DFT results

| Compound | Symmetry | Case | Theory | Remark | Result | measured |
|---|---|---|---|---|---|---|
| V<sub>4</sub>FeNi | P4/mmm | - | LDA | - | theoretical band gap E<sub>g</sub> 0.0 eV | - |
| Sc<sub>3</sub>Bi<sub>2</sub>S | C2/m | - | BEEF-vdW | - | volume 24 A^3/atom | - |
| Ag<sub>2</sub>InGaSe<sub>2</sub>Te<sub>2</sub> | C2 | - | PBEsol | - | minimum optical phonon frequency ω<sub>min</sub> at the Γ point (imaginary modes negative) 24.46 1/cm | - |
| Ge<sub>2</sub>Sn<sub>4</sub>Se<sub>5</sub>Te | P3m1 | -1.5% biaxial strain in the (11-20) plane | TPSS | - | strain energy E<sub>s</sub> 3.114 meV atom⁻¹; average in-plane stress (tensile positive) -1.290 GPa | - |
| Ba<sub>2</sub>HfTiRh<sub>2</sub>As<sub>4</sub> | C222 | - | PET-OMAD-S (machine-learned potential) | - | minimum optical phonon frequency ω<sub>min</sub> at the Γ point (imaginary modes negative) 71.71 1/cm | - |
| Re<sub>3</sub>SnGe<sub>2</sub> | P6/mmm | - | rSCAN | - | theoretical band gap E<sub>g</sub> 0.0 eV | - |
| In<sub>2</sub>GaBSb<sub>2</sub>As<sub>2</sub> | Pmm2 | on the lattice of In2GaBSb2P2 | PET-OMAD-S (machine-learned potential) | doubtful: it relaxed to a cell whose proportions differ from the given one's by over 8% | minimum optical phonon frequency ω<sub>min</sub> at the Γ point (imaginary modes negative) 24.56 1/cm | - |
| Cr<sub>4</sub>N | Cmmm | - | r²SCAN | - | unit-cell parameter a 5.528 angstrom; b-axis lattice constant 6.840 angstrom; cell parameter along the c axis 2.727 angstrom; density 7.152 g/cm3; mean NN distance 1.922 angstrom; minimum first-shell coordination distance d<sub>min</sub> of N 1.916 angstrom | - |
| BaCu<sub>2</sub>S<sub>2</sub> | I4<sub>1</sub>/amd | -2% biaxial strain in the (001) plane | PET-OMAD-S (machine-learned potential) | - | volume 23 A^3/atom | unstrained BaCu2S2 (Pnma): volume = 19.67 Å³/atom (diffraction) |
| TaAu2 | P6/mmm | - | PBEsol | - | near-Fermi-level density of states (DOS, window half-width ≈ 0.2 eV) 0.316 states/eV per atom; average Fermi velocity 6.476 10⁵ m/s; polycrystalline shear modulus in the Voigt-Reuss-Hill approximation 71.57 GPa; Hill Young's modulus E<sub>H</sub> 193.5 GPa; elastic stiffness constant C<sub>11</sub> 352.7 GPa; elastic stiffness constant C<sub>12</sub> 187.8 GPa | - |
| Zn<sub>3</sub>Si<sub>5</sub> | R-3m | - | MACE-MPA-0 (machine-learned potential) | without LO-TO splitting | top zone-centre optical mode 279 1/cm | - |
| GaIn<sub>3</sub>Sb<sub>3</sub>As | Pmm2 | - | LAK | - | volume 34 A^3/atom | - |
| Sc2Al2AsS3 | Imm2 | - | HSE06 | - | theoretical band gap E<sub>g</sub> 0.0 eV | - |
| Zr2Ge | I4/mcm | - | LDA | without LO-TO splitting | top zone-centre optical mode 269 1/cm | - |
| ZrAgIn | P6<sub>3</sub>/mmc | - | r²SCAN | - | heat of formation -0.2 eV atom⁻¹ | - |
| ordered ZnSe<sub>0.6</sub>Te<sub>0.4</sub> | Imm2 | - | SevenNet-0+D3(BJ) (machine-learned potential) | - | minimum optical phonon frequency ω<sub>min</sub> at the Γ point (imaginary modes negative) 38.80 1/cm | - |
| Hf2GaC | R3m | - | HSE06 | doubtful: it includes the strain energy of another functional's geometry | ΔE relative to P63/mmc 37.74 meV atom⁻¹ | - |
| KAlTe<sub>2</sub> | I4/mcm | - | B3PW91 | - | theoretical smallest direct gap 2.999 eV | - |
| SbInS3 | R3c | - | HSE06 | - | electron band mass 1.35 m0 | - |
| Ta<sub>3</sub>Li<sub>2</sub> | I4/mmm | - | r2SCAN+D3(BJ) | - | volume 17 A^3/atom | - |
| YNi<sub>2</sub>GeAs | I4mm | on the lattice of YNi2GeP | HSE06 | - | near-Fermi-level density of states (DOS, window half-width ≈ 0.2 eV) 0.312 states/eV per atom | - |
| Li2InAlS4 | I-4 | - | MACE-MPA-0 (machine-learned potential) | - | volume 22 A^3/atom | - |
| CdHgZn<sub>2</sub>S<sub>4</sub> | R3m | - | r2SCAN+D3(BJ)-ATM | - | volume 22 A^3/atom | - |
| SrSc<sub>2</sub>HfO<sub>6</sub> | P-3m1 | - | r²SCAN | - | hole effective mass m<sub>h</sub>* harmonically averaged over directions 1.760 m0; polycrystalline shear modulus in the Voigt-Reuss-Hill approximation 52.80 GPa; Hill Young's modulus E<sub>H</sub> 142.2 GPa; elastic stiffness constant C<sub>11</sub> 213.5 GPa; elastic stiffness constant C<sub>12</sub> 111.0 GPa | - |